| crystal | space group | method | remark | result | observed |
|---|---|---|---|---|---|
| CuGa4Ir3Y2 | P-4m2 | DFT (r2SCAN) | - | states at the Fermi level per eV per atom of its element (Y 4d) 0.61; states at the Fermi level per eV per atom of its element (Ir 5d) 0.54; states at the Fermi level per eV per atom of its element (Cu 3d) 0.16; states at the Fermi level per eV per atom of its element (Ga 4s) 0.055; states at the Fermi level per eV per atom of its element (Ga 4p) 0.41 | - |
| Cl5O6Si2Sm3 | C2/m | DFT (r2SCAN) | - | electron mass (along b) 0.68 m_e; electron mass (along a) 4.6 m_e; electron mass (normal to the ab plane) 20 m_e | - |
| Ga2Mn3SiTm3 | P-62m | DFT (r2SCAN) | - | elastic constant (C11) 144 GPa; elastic constant (C12) 34.2 GPa; elastic constant (C13) 58.1 GPa; elastic constant (C33) 137 GPa; elastic constant (C44) 82.6 GPa | - |
| NaAgSe | Pnma | DFT (r2SCAN) | - | r2SCAN gap without the coupling 0.41 eV | - |
| Se3Ta2 | C2/m | DFT (r2SCAN) | - | net spin moment (with spin-orbit coupling) 0.08 μB per formula unit | - |
| γ-titanium monohydride | P4_2/mmc | DFT (r2SCAN) | - | mean Bader charge (Ti) 0.90 e; mean Bader charge (H) -0.88 e | - |
| Kurrol's salt (NaPO3) | P21/c | DFT (r2SCAN) | - | nearest neighbours (P–O) 1.48 Å; nearest neighbours (Na–O) 2.26 Å | - |
| TlCaSbI6 | P312 | r²SCAN+rVV10 | - | electrons per atom (filled shells, I 5p) 5.4; band centre from the valence band top (filled shells, I 5p) -1.71 eV | - |
| BiInSe3 | Pnma | hybrid DFT (HSE06) | - | calculated least direct gap 1.93 eV; calculated band gap with spin-orbit coupling 1.30 eV; calculated least direct gap with spin-orbit coupling 1.51 eV | BiInSe3 (alloy, R-3m): band gap 0.85 eV (film, optical) |
| Au2BaLa | Pmn2_1 | DFT (r2SCAN) | - | electrons per atom (filled shells, Ba 5p) 6.0; band centre from the Fermi level (filled shells, Ba 5p) -14.14 eV; electrons per atom (filled shells, La 5d) 2.3; band centre from the Fermi level (filled shells, La 5d) -2.32 eV; electrons per atom (filled shells, La 4f) 0.2; band centre from the Fermi level (filled shells, La 4f) -2.62 eV | - |
| Au2InSb | P-6m2 | DFT (r2SCAN) | - | field gradient Vzz (In) 6.10 ×10²¹ V/m²; field gradient's asymmetry (In) 0.00; quadrupole coupling size (In) 114 MHz; highest NQR line (In) 19.0 MHz; field gradient Vzz (Sb) -3.80 ×10²¹ V/m²; field gradient's asymmetry (Sb) 0.00 | - |
| PbTa3S6 | P63/mcm | DFT (r2SCAN) | metallic, and in good metals electrons carry most of the heat | bulk over shear modulus 1.60; longitudinal sound speed 4.29 km/s; transverse sound speed 2.50 km/s; mean sound speed 2.78 km/s; Debye temperature 296 K; minimum lattice thermal conductivity 0.66 W/(m K) | - |